As measured, KErO2 (R-3m) has a volume of 15.78 Å³/atom (diffraction). When KErO2 (space group #166) is calculated with r²SCAN, the volume per atom is 15.5 Å3/atom. When SrEuCo4P4 (space group P4/mmm) is calculated with r²SCAN, the site magnetic moment (max.) is 6.75 μB, the magnetic polarization J is 0.00 T, the absolute value of the spin polarization at E_F is 0.0 % and the energy of the lowest non-ferromagnetic order relative to the ferromagnetic state is 0.0 meV per magnetic atom. When Tl3TaS4 (space group P-43m) is calculated with r²SCAN, the enthalpy of formation is -0.68 eV atom⁻¹. When ZnNi2Co2O5 (space group #71) is calculated with r²SCAN+U, the volume per atom is 9.5 Å3/atom. When Mn3PbBi2 (space group #194) is calculated with r²SCAN, the enthalpy of formation is 0.02 eV atom⁻¹. When TiNb6Be (space group Pm-3) is calculated with r²SCAN, the net magnetic moment μ is 0.00 μB/atom. When W2IrB7 (space group #187) is calculated with r²SCAN, the net magnetic moment μ is 0.00 μB/atom. As measured, NaAuF4 (KBrF4 type, I4/mcm) has a density of 5.88 g/cm³ (powder, X-ray density). We ran r²SCAN on NaAuF4 (space group P4/mcc) and found that its mass density is 5.69 g/cm³, its energy relative to the most stable decomposition products is 67 meV per atom and its cohesive energy E_c is 3.18 eV atom⁻¹. We ran r²SCAN on LiMgRhCl6 (space group #10) and found that its mass density is 2.87 g/cm³, its energy relative to the most stable decomposition products is 10 meV per atom and its cohesive energy E_c is 3.41 eV atom⁻¹. We ran PBE on CaNi2P2 (space group #139) and found that its enthalpy of formation is -0.87 eV atom⁻¹. We ran PBE on Tm4Rh7Sn6 (space group Im-3m) and found that its mass density is 10.53 g/cm³ and its DOS at E_F is 0.49 per eV per atom. We ran PBE on GdOs2B2 (space group #70) and found that its volume per atom is 14.9 Å3/atom.